DFT (r2SCAN) run on orthorhombic Ni₄GaSb₃ (Pmm2) finished: incompressibility = 131 GPa
r2SCAN+D4 run on orthorhombic germanium difluoride (GeF₂) (Pnma) finished: cell volume per atom = 15.8 Å³/atom; vs expt.: GeF2 (P212121): volume 16.73 Å³/atom (diffraction)
r2SCAN+rVV10 run on orthorhombic PtAg₂ (Cmcm) finished: formation energy = 0.00 eV/atom
r2SCAN+rVV10 run on 2H-LiNbSe₂ finished: formation energy = -1.25 eV/atom
DFT (r2SCAN) run on cubic Ca₃B₂N₄(110) surface (I2₁3) (remark: may be polar) finished: surface energy γ = 1.04 J m⁻²
DFT (r2SCAN) run on tetragonal YPd₅Te (P4/mmm) finished: surface energy γ of the lowest-energy face in its most stable termination = 0.20 J m⁻², work function of the most stable termination of the lowest-energy surface = 4.63 eV
derived from a search for surface states (r2SCAN+rVV10) run on tetragonal CuBe₂AlTe₄ (I-4) finished: bulk bandgap retention at the surface with a semilocal functional = 69 %
DFT (r2SCAN) run on Ca2MgTeO6 (P21/c), (100) surface finished: surface energy γ = 1.50 J m⁻²
DFT (r2SCAN) run on NaLi2Ni2O4 (C2/m) finished: formation energy = -1.54 eV/atom
DFT (r2SCAN) run on Mn6Ge2B (Fm-3m) finished: formation energy = -0.10 eV/atom
DFT (r2SCAN) run on BiScO3 (Pnma) finished: formation energy = -2.55 eV/atom
DFT (r2SCAN) run on tetragonal Zr₂FeCo₅B₂ (P4/mbm) finished: formation energy = -0.39 eV/atom
vdW-DF3-opt2 run on monoclinic diboron trisulfide (B₂S₃) (Cm) finished: D_calc = 1.67 g cm⁻³, energy relative to competing phases = 15 meV/atom; vs expt.: B2S3 (amorphous): density 1.55 g/cm³ (298 K)
DFT (r2SCAN) run on tetragonal WSi₂O₇ (P4bm) finished: formation energy = -2.70 eV/atom
DFT (PBEsol) run on orthorhombic PaVO₅(031) surface (Pbcm) finished: surface energy γ = 0.62 J m⁻²
DFT (r2SCAN) run on tetragonal Sr₅Sn₂O₉ (P4₂/mnm) finished: formation energy = -2.66 eV/atom
r2SCANh run on monoclinic CaY₂HfSe₆ (C2/m) finished: formation energy = -2.07 eV/atom
DFT (r2SCAN) run on NaSc6HfTa2C6F6 (C2/m) finished: cell volume per atom = 13.2 Å³/atom
DFT (PBEsol) run on tetragonal ScMo₃(001) surface (P4/nmm) finished: work function = 2.97 eV
r2SCAN+rVV10 run on Nb2WO8 (Pmmn), (001) surface finished: IP = 8.67 eV
r2SCANh run on TlAg16Al15Te8S24 (P1) finished: formation energy = -0.77 eV/atom
DFT (r2SCAN) run on tetragonal RbNa₂VO₄ (I-42m) finished: formation energy = -2.35 eV/atom
DFT (r2SCAN) run on hexagonal Hf₁₀Ga₃Pb₂C₆ (P-6m2) finished: total magnetic moment per atom = 0.00 μ_B/atom
r2SCAN+rVV10 run on hexagonal calcium cyanamide (CaCN₂) (P6₃/mmc) finished: formation energy = -1.05 eV/atom; vs expt.: CaCN2 (R-3m): formation enthalpy -84 kcal/mol (298 K)